Calculated properties

| compound | symmetry | system | method | result | measured |
|---|---|---|---|---|---|
| monoclinic MnKCs2O4 | P21/m, monoclinic | - | r2SCAN meta-GGA | maximum local moment m_max 1.45 μB; μ0M 0.00 T; ferromagnetic stabilization energy relative to the lowest competing magnetic order -1 meV per magnetic atom | - |
| Cs4NiSn4 | C2/c | - | HSE06 hybrid DFT | computed Eg 0.62 eV | - |
| trigonal Be2ZrC2 | P-3m1, trigonal | - | HSE06 hybrid DFT | computed Eg 0.00 eV | - |
| orthorhombic Ta3TiSiB | Aem2, orthorhombic | - | r2SCAN meta-GGA | volume 14.6 Å^3/atom | - |
| gamma-TiAl | P4/mmm | - | r2SCAN meta-GGA | bulk modulus 122 GPa | TiAl (γ, P4/mmm): bulk modulus = 110 GPa (298 K) |
| orthorhombic InAu2Sr | Cmcm, orthorhombic | - | GGA-PBE | net spin moment 0.00 μ_B/atom | - |
| orthorhombic MoLa2O6 | Ccce, orthorhombic | - | r2SCAN meta-GGA | D_calc 5.78 g/cc; cohesive energy Ec 6.57 eV/atom | - |
| tetragonal Hg2Ag5Cl9 | I4/mmm, tetragonal | - | r2SCAN meta-GGA | D_calc 5.36 g/cc; formation energy ΔEcp relative to the most competing phases 93 meV atom⁻¹; cohesive energy Ec 2.27 eV/atom | - |
| rhombohedral YOBr | R-3m, rhombohedral | - | G0W0 from r2SCAN | computed Eg,dir − Eg (G0W0, no excitonic effects) 0.24 eV | - |
| orthorhombic GaPd3 | Pnma, orthorhombic | - | GGA-PBE | bulk modulus 151 GPa | - |
| spherocobaltite (CoCO3) | - | - | GGA-PBE | D_calc 4.14 g/cc; formation energy ΔEcp relative to the most competing phases 80 meV atom⁻¹; cohesive energy Ec 5.54 eV/atom | density = 4.13 g/cm³ (288 to 298 K) |
| triclinic FeLi4N2 | P-1, triclinic | - | r2SCAN meta-GGA | volume 10.8 Å^3/atom | - |
| cubic BiKCs2 | F-43m, cubic | - | r2SCAN meta-GGA | net spin moment 0.00 μ_B/atom | - |
| monoclinic PbTl2Br6 | P21/c, monoclinic | no spin | HSEsol | computed lowest direct bandgap 1.37 eV; D_calc 6.11 g/cc | - |
| cubic SnKCl3 | P213, cubic | - | r2SCAN+rVV10 | E_f -1.62 eV/atom | - |
| tetragonal Os2SrAs2 | I4/mmm, tetragonal | - | r2SCAN meta-GGA | shear modulus 34 GPa; E 92 GPa | - |
| orthorhombic Ni2CuRbS4 | Cmmm, orthorhombic | - | r2SCAN meta-GGA | D_calc 3.50 g/cc; formation energy ΔEcp relative to the most competing phases 44 meV atom⁻¹; cohesive energy Ec 3.83 eV/atom; N(EF) 0.13 per eV per atom | - |
| trigonal BaK2Te2 | P-3m1, trigonal | - | the RPA on the volume (on PBEsol's orbitals) | equilibrium volume V0 within the random phase approximation (RPA) 42.98 Å^3/atom | - |
| hexagonal GaPtZr | P-62c, hexagonal | - | r2SCAN meta-GGA | volume 17.6 Å^3/atom | - |
| HfTaGaC | P63mc | - | GGA-PBE | D_calc 11.99 g/cc; formation energy ΔEcp relative to the most competing phases -23 meV atom⁻¹; cohesive energy Ec 6.92 eV/atom; N(EF) 0.26 per eV per atom | - |
| LuPdGa | P-62m | - | GGA-PBE | E_f -0.85 eV/atom | - |
| tetragonal MoTaLiO6 | P-421m, tetragonal | pH: 7 | a Pourbaix diagram (r2SCAN, with tabulated energies of ions and oxides) | thermodynamic driving force for aqueous decomposition at pH 7 and a potential of 1.23 V 0.09 eV/atom; atomic fraction lost to dissolution or gas evolution at pH 7 and 1.23 V (excluding O and H) 64 %; volume ratio of oxygen-containing solid products to the parent phase at pH 7 and 1.23 V 0.5 | - |
| monoclinic LiOH·H2O | Cm, monoclinic | - | r2SCAN+rVV10 | volume 7.4 Å^3/atom | LiH3O2 (C2/m): volume = 7.59 Å³/atom (diffraction) |
| hexagonal ScIBr | P63mc, hexagonal | - | r2SCAN+rVV10 | D_calc 4.74 g/cc; formation energy ΔEcp relative to the most competing phases 22 meV atom⁻¹; cohesive energy Ec 3.90 eV/atom | - |
| hexagonal SnCuPd | P63/mmc, hexagonal | - | r2SCAN meta-GGA | bulk modulus 129 GPa | - |
| tetragonal ordered Cs0.5Rb0.5I | P4/mmm, tetragonal | - | r2SCAN meta-GGA | volume 46.2 Å^3/atom | - |
| hexagonal NiCoSi | P-62m, hexagonal | - | GGA-PBE | D_calc 7.14 g/cc; formation energy ΔEcp relative to the most competing phases 87 meV atom⁻¹; cohesive energy Ec 5.19 eV/atom; N(EF) 0.97 per eV per atom | - |
| orthorhombic NiFeB2 | Pmn21, orthorhombic | - | r2SCAN meta-GGA | E_f -0.24 eV/atom | - |
| TbRuB2 | Pnma | - | GGA-PBE | shear modulus 107 GPa; E 269 GPa | - |
| monoclinic MoLi2O4 | C2/c, monoclinic | - | r2SCAN meta-GGA | volume 10.0 Å^3/atom | MoLi2O4 (R-3): volume = 13.49 Å³/atom (150 K, diffraction) |
| cubic InTaOs2 | Fm-3m, cubic | - | r2SCAN meta-GGA | net spin moment 0.00 μ_B/atom | - |
| orthorhombic Cu2PbSrO4 | Imm2, orthorhombic | - | r2SCAN meta-GGA | net spin moment 0.00 μ_B/atom | - |